| compound | symmetry | system | observed | method | remark | result |
|---|---|---|---|---|---|---|
| HfPtSi | #62 | Ge substituting for Si, 1 in 8 | - | DFT-r2SCAN | - | lattice constant a 6.579 Å; lattice constant b 3.892 Å; lattice constant c 7.546 Å; mean distance from the doped site to its 9 nearest neighbours 2.690 Å; change in volume per atom 0.645 % |
| palladium(II) sulfide | #194 | - | PdS (P42/m): density = 6.7 g/cm³ (300 K) | DFT-PBEsol | - | lattice constant a 3.591 Å; lattice constant c 5.658 Å; density 7.279 g/cm³; mean distance to the nearest neighbour 2.510 Å; shortest distance between two atoms 2.510 Å |
| CaRh3O4 | Pm-3n | - | - | DFT-r2SCAN | - | lattice constant a 5.682 Å |
| L12 Ni3Fe | Pm-3m | Nb substituting for Fe, 1 in 8 | - | DFT-r2SCAN | - | lattice constant a 3.533 Å; mean distance from the doped site to its 12 nearest neighbours 2.540 Å; change in volume per atom 1.693 % |
| V2NbMoTe8 | Pmm2 | Sn substituting for V (site 1 of 2), 1 in 4 | - | r2SCAN+rVV10 | - | lattice constant a 3.674 Å; lattice constant b 14.00 Å; lattice constant c 6.351 Å; mean distance from the doped site to its 6 nearest neighbours 2.950 Å; change in volume per atom 4.093 % |
| In3AlAs2Sb2 | Amm2 | Pb substituting for In (site 2 of 2), 1 in 12 | - | DFT-r2SCAN | - | lattice constant a 4.395 Å; lattice constant b 8.904 Å; lattice constant c 12.52 Å; mean distance from the doped site to its 4 nearest neighbours 2.871 Å; change in volume per atom 1.325 % |
| tetragonal spinel nickel chromite | - | - | a = 5.84, c = 8.423 Å (body-centred tetragonal spinel, 300 K, powder XRD) | DFT-PBEsol | doubtful: the cells may be in different spin or electronic states, so their differences needn't come from the stated change | lattice constant a 5.806 Å; lattice constant c 8.210 Å |
| ScRh<sub>2</sub>Pt | #123 | Ag substituting for Rh, 6.25% Ag | - | DFT-r2SCAN | - | lattice constant a 3.948 Å; lattice constant c 3.900 Å; mean distance from the doped site to its 12 nearest neighbours 2.816 Å; change in volume per atom 0.746 % |
| CZTSe | #121 | Rh substituting for Cu, 10% Rh | - | DFT-r2SCAN | - | lattice constant a 5.682 Å; lattice constant c 11.53 Å; mean distance from the doped site to its 4 nearest neighbours 2.465 Å; change in volume per atom 0.680 % |
| YAsS | Pnma | - | a = 16.889, b = 3.806, c = 3.841 Å (high-resolution synchrotron powder X-ray diffraction, on the paper's own axes) | DFT-r2SCAN | - | lattice constant a 17.02 Å; lattice constant b 3.810 Å; lattice constant c 3.848 Å |
| Fe2Pt2Ni5 | - | (100) film, about 12 Å thick (on the ordered crystal's own axes) | - | DFT-PBEsol | - | lattice constant a 2.598 Å; lattice constant b 6.819 Å; mean distance to the nearest neighbour 2.445 Å; height between the outermost atoms 10.36 Å |
| HfZr<sub>3</sub>Ti<sub>4</sub>N<sub>8</sub> | #160 | - | - | DFT-r2SCAN | - | lattice constant a 3.122 Å; lattice constant c 61.02 Å |
| LaPdAl11 | P-1 | - | - | DFT-r2SCAN | - | lattice constant a 5.227 Å; lattice constant b 6.886 Å; lattice constant c 7.213 Å |
| TiIr<sub>2</sub>Ga | #123 | - | - | DFT-r2SCAN | - | lattice constant a 4.081 Å; lattice constant c 3.451 Å |
| TbC3O6H3 | R3m | N substituting for O (3-fold site), 16.7% N | - | DFT-PBEsol | - | lattice constant a 10.49 Å; lattice constant c 3.799 Å; mean distance from the doped site to its nearest neighbour 1.273 Å; change in volume per atom -2.171 % |
| orthorhombic InS | Pnnm | Pb substituting for S, 1 in 16 | - | DFT-PBEsol | - | lattice constant a 4.380 Å; lattice constant b 10.75 Å; lattice constant c 4.023 Å; mean distance from the doped site to its 3 nearest neighbours 2.858 Å; change in volume per atom 2.687 % |
| alpha-tin(II) sulfide | #62 | Zr substituting for Sn, 1 in 16 | - | DFT-r2SCAN | - | lattice constant a 11.84 Å; lattice constant b 3.955 Å; lattice constant c 4.314 Å; mean distance from the doped site to its 3 nearest neighbours 2.506 Å; change in volume per atom -1.586 % |
| Bi2Te3-type diindium tritelluride | - | Ru substituting for In, 1 in 14 | - | r2SCAN+rVV10 | - | lattice constant a 4.290 Å; lattice constant c 29.48 Å; mean distance from the doped site to its 6 nearest neighbours 2.668 Å; change in volume per atom 1.603 % |
| Ir3Pt | I4/mmm | - | - | DFT-r2SCAN | - | lattice constant a 3.861 Å; lattice constant c 7.754 Å |
| Rh2Pt9Au | P4/mmm | - | - | DFT-r2SCAN | - | lattice constant a 3.930 Å; lattice constant c 11.85 Å |
| ZrTiN | #59 | - | - | DFT-r2SCAN | - | lattice constant a 3.188 Å; lattice constant b 4.108 Å; lattice constant c 6.624 Å |
| LiVSe2 | R3m | Fe substituting for V, 1 in 7 | - | DFT-r2SCAN | doubtful | lattice constant a 3.548 Å; lattice constant c 20.00 Å; mean distance from the doped site to its 6 nearest neighbours 2.601 Å; change in volume per atom 7.143 % |
| Ca3Pt2Rh2Ge4 | C2/m | Si substituting for Ge (3-fold site), 1 in 12 | - | DFT-r2SCAN | - | lattice constant a 5.909 Å; lattice constant b 24.75 Å; lattice constant c 4.186 Å; mean distance from the doped site to its 3 nearest neighbours 2.345 Å; change in volume per atom -0.342 % |
| HfNbSn2S8 | Pm | - | - | r2SCAN+D3(BJ) | - | lattice constant a 8.613 Å; lattice constant b 3.572 Å; lattice constant c 8.640 Å; density 4.794 g/cm³; mean distance to the nearest neighbour 2.516 Å; β of the conventional cell 94.18 ° |
| TaPtCuZn | #216 | - | - | DFT-r2SCAN | - | lattice constant a 6.166 Å; density 14.31 g/cm³; mean distance to the nearest neighbour 2.670 Å; shortest distance between two atoms 2.670 Å |
| Hf<sub>2</sub>VCN<sub>2</sub> | #156 | Ta substituting for Hf (next to 6 N), 1 in 8 | - | DFT-r2SCAN | doubtful: the cells may differ in a second way, such as a distortion that only some of them made, so their differences needn't come from the stated change | lattice constant a 3.156 Å; lattice constant c 7.541 Å; mean distance from the doped site to its 6 nearest neighbours 2.212 Å; change in volume per atom -0.816 % |
| D024 ZrPt<sub>3</sub> | #194 | Y substituting for Zr (site 2 of 2), 1 in 8 | - | DFT-r2SCAN | - | lattice constant a 5.704 Å; lattice constant c 9.305 Å; mean distance from the doped site to its 12 nearest neighbours 2.880 Å; change in volume per atom 0.661 % |
| Al<sub>3</sub>NPAs | #1 | - | - | DFT-r2SCAN | - | lattice constant a 3.630 Å; lattice constant b 5.984 Å; lattice constant c 9.723 Å |
| Ba2Pt5Si | I4mm | Ga substituting for Si, 1 in 4 | - | DFT-r2SCAN | - | lattice constant a 5.879 Å; lattice constant c 10.64 Å; mean distance from the doped site to its 5 nearest neighbours 2.496 Å; change in volume per atom 0.972 % |
| YHfSb | - | (100) surface slab, about 8 Å thick (on the ordered crystal's own axes) | - | DFT-PBEsol | - | lattice constant a 4.235 Å; lattice constant b 8.101 Å; mean distance to the nearest neighbour 3.014 Å; height between the outermost atoms 6.613 Å |
| Li<sub>2</sub>TiTeO<sub>6</sub> | #146 | Pb substituting for Li (3-fold site), 1 in 8 | - | DFT-r2SCAN | - | lattice constant a 5.201 Å; lattice constant c 13.45 Å; mean distance from the doped site to its 3 nearest neighbours 2.319 Å; change in volume per atom 6.689 % |
| cubic perovskite STO | - | Gd substituting for Sr, 1 in 8 | - | DFT-PBEsol | - | lattice constant a 3.886 Å |